DFT results

crystal & space group & system & method & remark & result & experiment \\
\hline
Ni-Ag-Al compound NiAg₂Al₃ & P4/mmm, no. 123 & - & GGA-PBE & - & unit-cell parameter a 2.954 angstrom; cell parameter along the c axis 10.38 angstrom; volumetric mass density 6.515 g/cm3; mean nearest-neighbour (NN) spacing 2.662 angstrom; min. Al–1NN distance 2.507 angstrom; longest Al–neighbour distance in the first coordination sphere 2.954 angstrom & - \\
lead bismuth niobium oxide Pb₂BiNbO₆ & Amm2, no. 38 & under biaxial strain of -1% in the (010) plane & r²SCAN & - & unit-cell parameter a 7.956 angstrom; unit-cell parameter b 6.461 angstrom; cell parameter along the c axis 6.541 angstrom; volumetric mass density 8.023 g/cm3; mean nearest-neighbour (NN) spacing 2.067 angstrom; min. Nb–1NN distance 1.824 angstrom & - \\
ordered W₀.₅Mo₀.₅O₂ & P6̄m2, no. 187 & under biaxial strain of +1% in the (0001) plane & PBE+D3(BJ) & - & unit-cell parameter a 2.845 angstrom; cell parameter along the c axis 9.969 angstrom; volumetric mass density 8.171 g/cm3; mean nearest-neighbour (NN) spacing 2.047 angstrom; min. Mo–1NN distance 2.043 angstrom; longest Mo–neighbour distance in the first coordination sphere 2.043 angstrom & - \\
silver zinc nickel fluoride Ag₂ZnNiF₇ & Imma, no. 74 & - & PBE+U & - & unit-cell parameter a 7.298 angstrom; unit-cell parameter b 10.80 angstrom; cell parameter along the c axis 7.458 angstrom & - \\
ordered Ba₀.₇₅Sr₀.₂₅MnO₃ & P3̄m1, no. 164 & - & GGA-PBE & not the ground state & unit-cell parameter a 5.663 angstrom; cell parameter along the c axis 9.336 angstrom; volumetric mass density 5.836 g/cm3; mean nearest-neighbour (NN) spacing 2.114 angstrom & - \\
PbGeO2 & C2/m & at 3 GPa & rev-vdW-DF2 & - & unit-cell parameter a 4.837 angstrom; unit-cell parameter b 4.750 angstrom; cell parameter along the c axis 11.79 angstrom; volumetric mass density 8.129 g/cm3; mean nearest-neighbour (NN) spacing 2.096 angstrom; avg. NN distance at the Pb site (5 neighbors) 2.433 angstrom & - \\
AuAsF₄ & Cmmm, no. 65 & - & r²SCAN+D3(BJ) & doubtful & unit-cell parameter a 7.767 angstrom & - \\
stannite Cu₂CdGeSe₄ & - & - & r²SCAN & - & unit-cell parameter a 5.777 angstrom; cell parameter along the c axis 11.09 angstrom; volumetric mass density 5.638 g/cm3; mean nearest-neighbour (NN) spacing 2.440 angstrom; min. Ge–1NN distance 2.407 angstrom; longest Ge–neighbour distance in the first coordination sphere 2.407 angstrom & a = 5.75 Å, density 5.45 g/cm³ (α, stannite type) \\
HgCd3S2Se2 & P3m1 & +2% biaxial strain in the (0001) plane & GGA-PBEsol & - & unit-cell parameter a 4.310 angstrom; cell parameter along the c axis 13.54 angstrom; volumetric mass density 5.792 g/cm3; mean nearest-neighbour (NN) spacing 2.587 angstrom; min. Hg–1NN distance 2.568 angstrom; longest Hg–neighbour distance in the first coordination sphere 2.592 angstrom & - \\
CeNO₄ & Cmcm, no. 63 & uniaxial strain ∥ [100]: -3% & GGA-PBE & - & unit-cell parameter a 5.127 angstrom; unit-cell parameter b 9.322 angstrom; cell parameter along the c axis 8.453 angstrom; volumetric mass density 3.586 g/cm3; mean nearest-neighbour (NN) spacing 1.566 angstrom; min. N–1NN distance 1.290 angstrom & - \\
ordered LaGa₀.₅Al₀.₅O₃ & C2/m, no. 12 & - & LDA & - & unit-cell parameter a 9.293 angstrom; unit-cell parameter b 5.359 angstrom; cell parameter along the c axis 5.408 angstrom; volumetric mass density 7.128 g/cm3; mean nearest-neighbour (NN) spacing 1.993 angstrom; conventional unit-cell parameter β 125.5 ° & - \\
SnHfO₂S & P4/mmm, no. 123 & under an applied pressure of 2 GPa & r²SCAN & - & unit-cell parameter a 4.054 angstrom; cell parameter along the c axis 5.119 angstrom; volumetric mass density 7.130 g/cm3; mean nearest-neighbour (NN) spacing 2.301 angstrom; min. S–1NN distance 2.560 angstrom; longest S–neighbour distance in the first coordination sphere 2.867 angstrom & - \\
AlInGa2As4 & P-4m2 & -2.25% uniaxial strain along [110] & GGA-PBEsol & - & unit-cell parameter a 4.061 angstrom; cell parameter along the c axis 23.32 angstrom; volumetric mass density 5.020 g/cm3; mean nearest-neighbour (NN) spacing 2.482 angstrom; min. As–1NN distance 2.465 angstrom; longest As–neighbour distance in the first coordination sphere 2.596 angstrom & - \\
molybdenum oxide MoO₂ & - & isolated sheet & GGA-PBEsol & - & unit-cell parameter a 2.795 angstrom; mean nearest-neighbour (NN) spacing 2.021 angstrom; thickness between the outermost atoms 2.434 angstrom; min. O–1NN distance 2.021 angstrom; longest O–neighbour distance in the first coordination sphere 2.021 angstrom & - \\
Mg3ZnO4 & C2/m & -2.4% biaxial strain in the (001) plane & GGA-PBEsol & - & unit-cell parameter a 9.666 angstrom; unit-cell parameter b 2.920 angstrom; cell parameter along the c axis 5.248 angstrom; volumetric mass density 4.596 g/cm3; mean nearest-neighbour (NN) spacing 2.064 angstrom; min. Zn–1NN distance 2.092 angstrom & - \\
TiO2 & Pnma & - & GGA-PBE & - & unit-cell parameter a 5.973 angstrom; unit-cell parameter b 3.770 angstrom; cell parameter along the c axis 9.061 angstrom; volumetric mass density 2.600 g/cm3; mean nearest-neighbour (NN) spacing 1.841 angstrom; min. Ti–1NN distance 1.784 angstrom & TiO2 (phase not stated): density 4.2 g/cm³ (300 K) \\
tin silicide SnSi₅ & P3m1, no. 156 & - & r²SCAN & - & unit-cell parameter a 3.976 angstrom; cell parameter along the c axis 9.782 angstrom; volumetric mass density 3.214 g/cm3; mean nearest-neighbour (NN) spacing 2.386 angstrom; min. Sn–1NN distance 2.508 angstrom; longest Sn–neighbour distance in the first coordination sphere 2.596 angstrom & - \\
NiAs-type PtSb & - & under biaxial strain of -2% in the (112̄0) plane & GGA-PBE & - & unit-cell parameter a 4.189 angstrom; cell parameter along the c axis 5.426 angstrom; volumetric mass density 12.49 g/cm3; mean nearest-neighbour (NN) spacing 2.747 angstrom; min. Sb–1NN distance 2.780 angstrom; longest Sb–neighbour distance in the first coordination sphere 2.805 angstrom & unstrained PtSb (NiAs type, P63/mmc): a = 4.13 Å (X-ray diffraction) \\
ordered Si₀.₅Ge₂.₅N₄ & Pm, no. 6 & - & GGA-PBEsol & - & unit-cell parameter a 7.973 angstrom; unit-cell parameter b 3.054 angstrom; cell parameter along the c axis 7.988 angstrom; volumetric mass density 4.955 g/cm3; mean nearest-neighbour (NN) spacing 1.807 angstrom; conventional unit-cell parameter β 119.9 ° & - \\
ordered Sn₀.₅Ge₂Si₀.₅N₄ & C2/m, no. 12 & - & GGA-PBE & - & unit-cell parameter a 10.23 angstrom; unit-cell parameter b 5.894 angstrom; cell parameter along the c axis 5.952 angstrom; volumetric mass density 6.202 g/cm3; mean nearest-neighbour (NN) spacing 1.945 angstrom; conventional unit-cell parameter β 125.0 ° & - \\
trigonal Cs3Sb2Br9 & P-3m1 & +2% uniaxial strain along [1-100] & GGA-PBE & - & unit-cell parameter a 8.262 angstrom; cell parameter along the c axis 9.902 angstrom; volumetric mass density 3.912 g/cm3; mean nearest-neighbour (NN) spacing 3.040 angstrom; longest Cs–neighbour distance in the first coordination sphere 4.196 angstrom; average transverse strain -0.523 % & unstrained Cs3Sb2Br9 (layered vacancy-ordered perovskite, P-3m1): a = 7.902, c = 9.712 Å (300 K, powder XRD) \\
Au-Ag-In compound Au₂AgIn & Pmm2, no. 25 & - & GGA-PBEsol & - & unit-cell parameter a 3.226 angstrom; unit-cell parameter b 4.634 angstrom; cell parameter along the c axis 4.809 angstrom; volumetric mass density 14.24 g/cm3; mean nearest-neighbour (NN) spacing 2.882 angstrom; min. Ag–1NN distance 2.881 angstrom & - \\
sodium silver fluoride Na₃Ag₂F₅ & Immm, no. 71 & - & GGA-PBE & - & unit-cell parameter a 3.377 angstrom; unit-cell parameter b 4.855 angstrom; cell parameter along the c axis 17.45 angstrom; volumetric mass density 4.406 g/cm3; mean nearest-neighbour (NN) spacing 2.375 angstrom; min. Na–1NN distance 2.307 angstrom & - \\
sodium tin tungsten oxide Na₂SnWO₆ & R3̄, no. 148 & - & GGA-PBEsol & - & unit-cell parameter a 5.489 angstrom; cell parameter along the c axis 13.54 angstrom; volumetric mass density 6.268 g/cm3; mean nearest-neighbour (NN) spacing 2.018 angstrom; min. Na–1NN distance 2.352 angstrom; longest Na–neighbour distance in the first coordination sphere 2.352 angstrom & - \\